According to r²SCAN, the Mn-Co-Cu-Al compound Mn9Co8CuAl18 (#12) has a bulk modulus of 105 GPa.
At the r²SCAN level, the (001) surface of lanthanum beryllium silicide La3BeSi3 (#44) shows a surface energy of 0.63 J/m2.
At the r²SCAN+rVV10 level, the (31-40) surface of potassium molybdenum telluride KMo3Te3 (#176) shows a work function of 3.55 eV.
According to r²SCAN+rVV10, the (001) surface of potassium scandium selenide KScSe4 (#125) has an ionization energy of 0.89 eV.
According to r²SCAN+D4, Cd(C4H4N2)(SCN)2 (P21/m) has a shear modulus of 6 GPa and a Young's modulus of 15 GPa.
According to GGA-PBEsol, Sr2Ag2Al (Fdd2) has a net moment of 0.00 μB/atom.
According to r²SCAN, of the electrons alone, at long wavelengths, barium tetratitanate (BaTi4O9) (#59) has a refractive index of 2.282 and a birefringence of 0.069. In the lab, BaTi4O9 (Pmmn) shows a refractive index of 2.41 (orthorhombic, at 589 nm, middle principal value).
At the r²SCAN+rVV10 level, a HgAg2SiTeSe3(010) slab (#8) shows an adsorption energy of whole H2S in the try's functional of -0.74 eV.
According to r²SCAN, MgAg2Zn (Fm-3m) has a volume of 16.6 Å³/atom. When it is measured, the volume is 16.78 Å³/atom (diffraction).
At the r²SCAN level, the (201) surface of barium rhodium antimonide BaRh3Sb2 (#12) shows a surface energy of 0.95 J/m2.
At the r²SCAN+rVV10 level, a Sn3Zn4K3Rb3Se13(01-12) slab (#160) (remark: may be polar) shows a surface energy of 0.31 J/m2.
At the r²SCAN level, the titanium manganese germanide TiMnGe2 (#55) shows an energy of the cheapest swap of two unlike atoms of 0.97 eV.
At the HSE level, the praseodymium bismuth vanadium oxide Pr2BiVO8 (#119) (remark: 4f levels left out) shows a computed band gap of 3.29 eV.
At the r²SCAN level, the (101) surface of Ca-Ag-Hg compound Ca6Ag2Hg (#71) shows a surface energy of 0.56 J/m2.
At the r²SCAN level, CaHfAs2 (R-3m) shows a bulk modulus of 79 GPa.
According to r²SCAN, the Ta-Ir compound Ta11Ir4 (#136) has a density of 18.00 g/cm³, an energy above competing phases of 31 meV/atom, a cohesive energy of 8.25 eV/atom and a states at Fermi level of 0.54 per eV per atom.
At the r²SCAN+U level, the lanthanum yttrium copper oxide La15YCu16O48 (#8) shows an energy of formation of -2.27 eV/atom.
According to r²SCAN, Sc12C5N (C2/m) (remark: the magnetic order is undecided) has a net moment of 0.03 μB/atom.
According to r²SCAN, the iron cobalt germanide Fe2CoGe (#59) has a net moment of 1.75 μB/atom. As measured, Fe2CoGe (F-43m) has a saturation moment per atom of 1.35 μB (polycrystal, 5 K, SQUID magnetometry at 5 T).
At the r²SCAN level, Al4Ge2O8(OH)F3 (Pc) shows an energy of formation of -2.83 eV/atom.
According to the study of adsorption in HSE06+D4 (starting from r²SCAN's structures), the (112) surface of lanthanum nickel copper germanide La2Ni4CuGe3 (#115) has an adsorption energy of H by HSE06+D4 of -0.76 eV, an adsorption energy of CO by HSE06+D4 of -1.80 eV and an adsorption energy of H less that of CO by HSE06+D4 of 1.04 eV.
At the r²SCAN level, the titanium gallium boride Ti4GaB2 (#63) shows a net moment of 0.00 μB/atom.
At the r²SCAN+rVV10 level, ordered Sc2Te2.5Se0.5 (#12) shows a shear modulus of 26 GPa and a Young's modulus of 64 GPa.
According to HSE, the aluminum telluride Al2Te5 (#12) has a computed band gap of 1.43 eV.